DFT results

Q: What does PBE give for Al substituting for Sn (next to 6 As) in Sn4As3P [Pm-3m] (1 in 16)?
A: The energy of substitution is -0.24 eV.

Experimentally, NaTaO3 (perovskite) has a band gap of 4.0 eV (approximate value).
Task: estimate the PBE0@PBE result for sodium tantalate [R3c, No. 161].
Answer: calculated E$_{gap}$ 5.31 eV

Q: What does r2SCAN+D3(BJ) give for a sheet of Ge5SiAsP5 [Cm] (1 layer) (remark: doubtful)?
A: The ionization potential (IP) is 5.93 eV.

Task: estimate the PBEsol result for the (11$\bar{2}$0) PtPdNi$_2$Si$_2$ surface [P3m1, No. 156] (slab thickness = 5.8 Å).
Answer: work function Φ 4.90 eV

Q: What does PET-MAD-S 1.6 (machine-learned potential) give for a Sn substitutional on Ga in ordered Ga$_{0.4}$Al$_{0.6}$ [C2/m, No. 12] (substituted fraction x = 1/16)?
A: The energy of substitution is 0.61 eV.

Q: What does PBE give for an As substitutional on Se in ordered Cd$_{0.5}$Zn$_{0.5}$Se$_{0.5}$Te$_{0.5}$ [R3m, No. 160] (substituted fraction x = 1/7)?
A: The energy of substitution is 1.91 eV.

Q: What does BLYP give for the (001) B1 yttrium nitride surface (slab thickness = 7.3 Å) (remark: doubtful: it includes the strain energy of another functional's geometry)?
A: The surface formation energy is 0.87 J m⁻².

Experiment gives Au (Fm-3m) a volume of 16.96 Å³/atom (diffraction).
Task: estimate the r²SCAN result for face-centered cubic gold.
Answer: average volume per atom 17.5 Å³ per atom

Q: What does PBEsol give for a sheet of AlB$_3$N$_4$?
A: The average nearest-neighbor distance ⟨d$_{NN}$⟩ is 1.497 Å, the geometric thickness (center to center of the outermost atoms) is 0.000 Å, the length of lattice vector a is 5.343 Å, the average bond length from B to its 3 closest atoms is 1.491 Å and the average bond length from Al to its 3 closest atoms is 1.707 Å.

Q: What does HSEsol give for a sheet of zinc thiogallate?
A: The ionization potential (IP) is 5.87 eV.

Task: estimate the revPBE+D3 result for the (100) ordered HgSe$_{0.4}$Te$_{0.6}$ surface [Imm2, No. 44] (slab thickness = 9.2 Å).
Answer: ionization potential (IP) 5.02 eV

Q: What does PBE give for the (110) surface of SnSiO4 [I41/amd] (7.0 Å film)?
A: The electron affinity χ is 6.18 eV.

Task: estimate the PBE result for the (11-20) surface of Sn2CGe [P3m1] (7.9 Å film).
Answer: calculated E$_{gap}$ 0.36 eV

Q: What does PBEsol give for a neutral vacancy on the Re sublattice in Re$_2$C [P6$_3$/mmc, No. 194] (24 atoms/cell)?
A: The average DOS within approximately ±0.4 eV of the Fermi level is 0.379 states/eV per atom.

In the lab, SiO2 (P3221) shows a formation enthalpy of -911.5 kJ/mol (low-temperature quartz, 298 K).
Q: What does RPBE give for quartz (silica) [P3$_2$21, No. 154] (remark: doubtful: it includes the strain energy of another functional's geometry)?
A: The formation energy per atom is -2.47 eV/atom.

Task: estimate the PBE result for a (110) film of Ge2N2O (about 9 Å thick, with As for the outermost N).
Answer: ionization potential (IP) 5.34 eV